Computed values

CdTiTeO6 (P312) / r²SCAN / cell volume per atom 12.3 Å³/atom
ScIn2AlN4 (Amm2), at 4 gigapascals / r²SCAN / length of lattice vector a 3.372 Å / cell length b 6.838 Å / c-axis length 9.425 Å / density ρ 5.465 g/cc / mean NN distance 1.992 Å / shortest Sc–neighbor distance in the first coordination shell 2.036 Å
Li2SrCaAs2 (P-3m1) / HSE06 / formation energy per atom -1.16 eV per atom
LiIBr2 (P63/mmc) / vdW-DF3-opt1 / cell volume per atom 29.9 Å³/atom
calcium fluoride (Fm-3m) / r²SCAN (remark: doubtful) / lattice thermal conductivity at room temperature, averaged over x, y and z 10.97 W/(m·K) / average κL at room temperature (isotopically pure) 11.04 W/(m·K); vs experiment: thermal conductivity 10 W/(m K) (295 K)
Mg4SnGeO8 (P3m1) / r2SCAN+D3(BJ)-ATM / theoretical direct band gap 3.443 eV
Na2CdSiS3Te (Cm) / PET-MAD-S 1.6 (machine-learned potential) / Hill-averaged shear modulus GH 12.41 GPa / VRH Young's modulus 33.13 GPa / VRH Poisson's ratio 0.335 / longitudinal sound speed in the polycrystalline material 3.851 km s⁻¹ / transverse elastic wave velocity in the polycrystal 1.919 km s⁻¹ / θD from elastic constants 218.4 K
In5ScN6 (P31m) / PBEsol / theoretical direct band gap 0.679 eV
CoNiZn2 (P4/mmm) / HISS / lowest zone-centre optic mode frequency (negative when imaginary) 153.6 1/cm
InGa5BN7 (R3m) / r²SCAN / electron effective mass m* 0.18 mₑ
Cu2CdGeS2Se2 (Fmm2), -2.4% biaxial strain in the (001) plane / r²SCAN / E(ε) − E(0) 6.484 meV/atom / average in-plane stress (tensile positive) -2.065 GPa
Ti3Ru2PtFe3Al3 (Imm2) / PET-OMat-S (machine-learned potential) / formation energy per atom -0.68 eV per atom
Au3ZnGa2 (P4/mmm), same cell size and shape as Ir3ZnGa2 / optB88-vdW / DOS within ~0.2 eV of EF 0.225 states/eV per atom
Sb2AsS2 (C2/m), at 1 GPa / r2SCAN+D3(BJ) / cell volume per atom 23.7 Å³/atom; vs experiment: Sb2AsS2 (C2/m) at ambient pressure: volume 24.04 Å³/atom (diffraction)
ScGaAlN3 (P63mc) / PBEsol / electron effective mass m* 0.27 mₑ
LaTi2Ga2 (I4/mmm), same cell size and shape as LaSc2Ga2 / HSE06 / theoretical electronic band gap 0.00 eV
Ta3Au (Pm-3n), on the lattice of Hf3Au / rMS-RPBEl / DOS within ~0.2 eV of EF 1.512 states/eV per atom
TiZrV2N4 (P3m1) / r²SCAN / formation energy per atom -1.43 eV per atom
Hg4Se3Te (P3m1) / PET-MAD-S 1.6 (machine-learned potential) (remark: without LO-TO splitting) / highest phonon wavenumber at q = 0 (without LO–TO splitting) 174 1/cm
SrCaBiBr (R3m) / PET-MAD-S 1.6+D3(BJ) (machine-learned potential) / stiffness matrix element C44 15.85 GPa / VRH Poisson's ratio 0.258 / longitudinal sound speed in the polycrystalline material 2.963 km s⁻¹ / transverse elastic wave velocity in the polycrystal 1.693 km s⁻¹ / θD from elastic constants 172.6 K
fcc iridium (Fm-3m), uniaxial strain ∥ [110]: -0.8% / LDA / DOS within ~0.2 eV of EF 0.912 states/eV per atom / mean carrier speed at the Fermi energy 7.918 10⁵ m/s / intraband plasma frequency ωp (isotropic average) 10.72 eV / product of resistivity and electron mean free path, averaged over directions 3.674 10⁻¹⁶ Ω m² / E(ε) − E(0) 1.774 meV/atom / axial stress under uniaxial loading (tensile positive) -5.340 GPa; vs experiment: Ir (Fm-3m): product of resistivity and mean free path 3.8 10⁻¹⁶ Ω m² (film, 295 K, by Fuchs' model, Fuchs-Sondheimer fit of resistivity against thickness)
HgP2 (P63/mmc) / vdW-DF / formation energy per atom -0.07 eV per atom
ScAg4Al (F-43m) / HSE06 / theoretical electronic band gap 0.00 eV
BaSr2CaO4 (P4/mmm) / rigid-ion Morse (force field) / Hill-averaged shear modulus GH 39.93 GPa / VRH Young's modulus 101.5 GPa / highest Gamma-point phonon wavenumber of the calculated cell 479.2 1/cm / VRH Poisson's ratio 0.271 / longitudinal sound speed in the polycrystalline material 5.031 km s⁻¹ / transverse elastic wave velocity in the polycrystal 2.822 km s⁻¹